Calculations on an atomically thin sheet of W3NbS4Se4 with PBEsol yield a work function of 5.55 eV. Calculations on the (0001) face of trigonal tellurium (P3121, trigonal) (9.9 Å thick film) with PBE+D3(BJ) yield a work function of 4.38 eV. In experiments on Te (P3121), the work function is 4.73 eV (thermal work function). Calculations on an atomically thin sheet of NbCrSe3S with HSEsol (remark: doubtful: this k-mesh is coarse for a metal) yield a work function of 5.42 eV. Calculations on a (0001) film of Ag (about 7 Å thick) with r2SCAN+SOC yield a work function of 4.48 eV. Calculations on a (110) surface slab of Au (gold) (slab thickness of about 9 Å) with LDA yield a work function of 5.40 eV. Calculations on a (110) surface slab of Ga2IrLi (ca. 8 Å thick, outermost lithium exchanged for silver) with RPBE yield a work function of 4.40 eV. Calculations on a (0001) surface slab of TaSi2 (tantalum disilicide) (ca. 9 Å thick, outermost tantalum exchanged for tungsten) with PBE yield a work function of 4.57 eV. Calculations on the (110) surface of Pt (Fm-3m) (12.5 Å film) with PBE yield a work function of 5.36 eV. Experimentally, it has a work function of 5.4 eV ((110) face). Calculations on a (110) film of Sn (about 10 Å thick) with PBE yield a work function of 4.02 eV. Calculations on the (100) surface of Cd2Al5 (I4/mmm) (7.4 Å film) with PBEsol yield a work function of 4.04 eV. Calculations on the (100) face of Al5V2 (P4/mbm, tetragonal) (9.0 Å thick film) with PBEsol yield a work function of 4.24 eV. With PBE, we obtain for the (010) face of Ni2Pd3PtSi3 (Amm2, orthorhombic) (10.6 Å thick film) a work function of 4.57 eV. Calculations on the (0001) face of SnFe3 (P63/mmc, hexagonal) (6.4 Å thick film) with PBEsol yield a work function of 4.67 eV. Calculations on the (001) face of NiRuGe2 (P21/m, monoclinic) (18.9 Å thick film) with PBEsol yield a work function of 4.55 eV. Calculations on the (110) surface of Co2Pd (I4/mmm) (7.5 Å film) with PBE yield a work function of 4.78 eV. With PBEsol, we obtain for the (110) face of zinc blende hafnium(IV) carbide (5.3 Å thick film) a work function of 3.45 eV. Experimentally, HfC (Fm-3m) has a work function of 4.63 eV. Calculations on the (010) face of WTa (Imma, orthorhombic) (9.1 Å thick film) with PBE yield a work function of 4.69 eV. With BLYP, we obtain for the (010) surface of NbW (Cmmm) (4.6 Å film) a work function of 3.72 eV. Calculations on the (100) surface of ZrCuSiAs (P4/nmm) (7.3 Å film) with WC yield a work function of 4.57 eV. Calculations on the (100) face of Pd2CaSi2 (I4/mmm, tetragonal) (4.2 Å thick film) with r2SCAN yield a work function of 4.06 eV. With PBE, we obtain for a (001) film of NiSi (about 8 Å thick, with Al for the outermost Si) a work function of 4.01 eV. Calculations on the (100) face of orthorhombic NiTiSi (Pnma, orthorhombic) (6.1 Å thick film) with LDA yield a work function of 4.69 eV. Calculations on a (10-10) film of MoP (about 8 Å thick, with C for the outermost P) with PBEsol yield a work function of 4.32 eV. With PBE, we obtain for the (001) face of low-temperature Sn2Ni3 (8.2 Å thick film) a work function of 4.63 eV.